Simulation summary

Calculations on trigonal Ta2Li2SeS3 in P3m1 (-0.75% uniaxial strain along [1-100]) with PBEsol yield an average volume per atom of 16 Å^3/atom.
With LDA, we obtain for orthorhombic B3N2P in C222 an average volume per atom of 8 Å^3/atom.
Calculations on orthorhombic AlY2N3 in Immm with r²SCAN+D3(BJ)-ATM yield an average volume per atom of 13 Å^3/atom.
Calculations on orthorhombic PtSr2O4 in Cmmm with r2SCAN yield an average volume per atom of 17 Å^3/atom.
Calculations on orthorhombic AlAgSeTe in I2_12_12_1 with PET-OMAD-S (machine-learned potential) yield an average volume per atom of 27 Å^3/atom.
With r2SCAN, we obtain for triclinic AlTlMgSeTe3 in P1 an average volume per atom of 33 Å^3/atom.
Calculations on tetragonal ordered Sc0.2Ga0.8N in I-4m2 with vdW-DF-cx yield an average volume per atom of 12 Å^3/atom.
When unstrained HfN (Fm-3m) is measured, the volume is 11.53 Å³/atom (diffraction). With LDA, we obtain for B1 HfN (+2% biaxial strain in the (111) plane) an average volume per atom of 11 Å^3/atom.
With PBEsol, we obtain for orthorhombic TiZr2HfN2 in Amm2 an average volume per atom of 15 Å^3/atom.
Experiment gives unstrained KNbO3 (P4mm) a volume of 12.98 Å³/atom (diffraction). With LAK, we obtain for rhombohedral KNbO3 in R3m (+1% biaxial strain in the (0001) plane) an average volume per atom of 14 Å^3/atom.
With r2SCAN, we obtain for orthorhombic Pd2NiW3Ti6 in Immm an average volume per atom of 15 Å^3/atom.
With r2SCAN, we obtain for tetragonal ordered Ga0.4Al0.6Sb in I-4m2 an average volume per atom of 29 Å^3/atom.
Calculations on monoclinic SrBaAsSbO6 in Cm with HSE06 yield an average volume per atom of 14 Å^3/atom.
With PBEsol, we obtain for tetragonal BeMg3N2O in P4/mmm an average volume per atom of 10 Å^3/atom.
Calculations on hexagonal ScHBr2 in P6_3/mmc with rVV10 yield an average volume per atom of 20 Å^3/atom.
Calculations on CaMgZn2Ga in I-4m2 with HSE03 yield an average volume per atom of 21 Å^3/atom.